First-principles data

Within PBEsol, Mn2CaAs2 in P-3m1, No. 164 (+2% (0001) biaxial strain) is found to have a calculated band gap of 0.00 eV.

ScTlK2Br6 in Fm-3m, No. 225 (P = 4 GPa) was studied in PBEsol, where its calculated band gap equals 2.08 eV.

Within PBEsol, beta-PbO in Pbcm, No. 57 is found to have a calculated band gap of 1.91 eV. Measurements on it find a band gap of 2.7 eV (at an unstated temperature).

A sheet of BiSb3Se2Te4 (-0.5% biaxial strain in its plane) was studied in HSE06@PBE, where its calculated band gap equals 1.06 eV.

Within PBE, ZrSiO4 in F-43m is found to have a calculated band gap of 4.88 eV. Experimentally, ZrSiO4 (amorphous) has a band gap of 6.0 eV.

Within HSE06, Ge3P4 in Fd-3m, No. 227 is found to have a calculated band gap of 0.00 eV.

Nb2Sn2Pb4O13 in Imm2, No. 44 was studied in revTPSS, where its calculated band gap equals 1.46 eV.

Within PBEsol, AlInN2 in Pm, No. 6 is found to have a calculated band gap of 1.67 eV. As measured, Al0.5In0.5N (alloy, wurtzite, P63mc) has an optical gap of 2.56 eV (film, sputtered on sapphire, degenerate n-type 10^20-10^21 cm-3, Burstein-Moss shifted).

Within PBE0@PBE, SnZn2SiO6 in R3, No. 146 is found to have a calculated band gap of 4.62 eV.

Within HSEsol, Ti2ZrBa3O9 in Pmm2, No. 25 is found to have a calculated band gap of 3.56 eV.

CaF2 in P4/mmm was studied in PBE+D4, where its calculated band gap equals 5.00 eV. In the lab, CaF2 (Fm-3m) shows a band gap of 12.2 eV.

Within HSE06@PBE, AlGa3As3Sb in Cm, No. 8 (+0.8% uniaxial deformation along [001]) is found to have a calculated band gap of 0.99 eV.